Ag3Sb [Pmmn], Si substituting for Sb, under +2% of biaxial strain in the (010) plane, 25% Si by PBEsol → lattice parameter a 4.893 Å, lattice parameter b 5.678 Å, c lattice constant 5.356 Å, mean dopant-site bond length (CN = 12) 2.916 Å, change in average atomic volume -1.931 %
rock-salt BaO [Fm-3m] by r2SCAN → lattice parameter a 5.542 Å [measured: a = 5.523 Å (face-centred cubic)]
ordered Sn$_{0.5}$Ge$_{0.5}$Se$_{0.25}$Te$_{0.75}$ [Pm, monoclinic], substitutional indium on the tin site (InSn) (8-fold site), sublattice concentration 1/8 by r2SCAN+rVV10 → lattice parameter a 4.639 Å, lattice parameter b 4.184 Å, c lattice constant 11.84 Å, mean dopant-site bond length (CN = 8) 3.285 Å, change in average atomic volume -0.874 %
alpha-lanthanum carbide by PBE → lattice parameter a 3.950 Å, c lattice constant 6.571 Å [measured: a = 3.932, c = 6.574 Å (tetragonal CaC2-type, powder XRD)]
ordered Ge$_{0.75}$Si$_{0.25}$O$_{2}$ [Cmmm, orthorhombic], substitutional aluminum on the germanium site (AlGe) (site 1 of 2), sublattice concentration 1/6 by PBE → lattice parameter a 6.220 Å, lattice parameter b 6.281 Å, c lattice constant 5.714 Å, mean dopant-site bond length (CN = 6) 1.910 Å, change in average atomic volume -0.408 %
CuO [P63mc] by LDA → lattice parameter a 3.039 Å, c lattice constant 5.304 Å
NbTi$_{3}$Si$_{2}$Ge$_{2}$ [Pm, monoclinic] by PBE → lattice parameter a 4.597 Å, lattice parameter b 3.624 Å, c lattice constant 7.567 Å
Ta$_{7}$W [Im$\bar{3}$m, cubic] by PBE → lattice parameter a 6.599 Å
TiTa2Ge2Si4 [C2] by PBE → lattice parameter a 4.837 Å, lattice parameter b 8.402 Å, c lattice constant 6.670 Å
Ag$_{7}$In$_{3}$ [P3m1, trigonal], substitutional tin on the indium site (SnIn) (site 3 of 3), 16.7% Sn doping by PBE+D3(BJ) → lattice parameter a 3.017 Å, c lattice constant 24.38 Å, mean dopant-site bond length (CN = 9) 3.034 Å, change in average atomic volume 0.381 %
hcp scandium by PBE → lattice parameter a 3.317 Å, c lattice constant 5.155 Å, D$_{calc}$ 3.040 g/cm^3, average nearest-neighbor distance 3.211 Å, min. internuclear distance 3.211 Å [measured: a = 3.309, c = 5.268 Å (hexagonal close packed, 298 K, average of several determinations), density = 3 g/cm³ (α, 300 K)]
Hg2STe [P-4m2], under -0.5% of biaxial strain in the (001) plane by PBE → lattice parameter a 4.461 Å, c lattice constant 6.347 Å
PdAu [R$\bar{3}$m, rhombohedral], substitutional silver on the gold site (AgAu), +0.8% biaxial strain in the (0001) plane (cubic {111}), 6.25% Ag substitution by PBEsol → lattice parameter a 2.840 Å, c lattice constant 13.60 Å, mean dopant-site bond length (CN = 12) 2.814 Å, change in average atomic volume -0.120 %
WMoS2Se2 [P3m1], Cl substituting for S (next to 3 Mo), under -1.5% of biaxial strain in the (0001) plane, 1 in 8 by PBE+D3(BJ) → lattice parameter a 3.165 Å, c lattice constant 12.51 Å, mean dopant-site bond length (CN = 3) 2.482 Å, change in average atomic volume 0.250 %
SnGe$_{2}$O$_{6}$ [C2/c, monoclinic] by PBEsol → lattice parameter a 10.10 Å, lattice parameter b 9.012 Å, c lattice constant 5.646 Å, D$_{calc}$ 4.935 g/cm^3, average nearest-neighbor distance 1.793 Å, β (conventional cell) 109.5 °
SrCaTi2O6 [I-42m], Cl substituting for O (site 2 of 2), 8.33% Cl by PBEsol → lattice parameter a 5.421 Å, c lattice constant 8.274 Å, mean dopant-site bond length (CN = 2) 2.305 Å, change in average atomic volume 6.223 %